Simulation summary

HgZnS2 (R3m)
functional: PBE
bulk modulus B: 58 GPa

Ge2 Mg3 N6 Si1 (C2/m, No. 12)
functional: LDA
remark: doubtful
directionally averaged hole effective mass (harmonic mean): 1.048 mₑ

Fe1 Ni1 (Pm-3m, No. 221)
functional: rev-vdW-DF2
V/N: 11.3 Å³ per atom
measured: Fe1 Ni1 (P4/mmm): volume 11.49 Å³/atom (diffraction)

Cl3 P3 Sb2 V2 (Pmm2, No. 25), at 2 GPa
functional: AM05
net magnetization: 0.35 μB/atom

C2 Ge2 Pb1 Si3 (P3m1, No. 156), at 12 GPa
functional: PBE
V/N: 15.0 Å³ per atom

CuCrO2 (C2/m), at 5 GPa
functional: PBEsol
maximum local spin moment: 2.599 Bohr magnetons
measured: CuCrO2 (R-3m): ordered moment 2.8 μB (for Cr, give or take 0.2, the largest moment of an elliptical helix, at 5 K, by neutron diffraction, on a single crystal)

Ga2 V1 (P6422, No. 181)
functional: MACE-MPA-0 (machine-learned potential)
remark: doubtful: the cell is unstable against strain in DFT
elastic modulus C44: 24.03 GPa
Hill-averaged Poisson ratio: 0.343
polycrystalline longitudinal sound velocity: 5.083 km s⁻¹
polycrystalline shear wave velocity: 2.487 km s⁻¹
elastic Debye temperature θD: 336.9 K

B2 O7 Sr1 Ti2 (R32, No. 155), +3% uniaxial strain along [11-20], other dimensions held
functional: PET-OMat-S (machine-learned potential)
strain energy: 5.302 meV per atom
uniaxial stress (tension positive): 3.426 GPa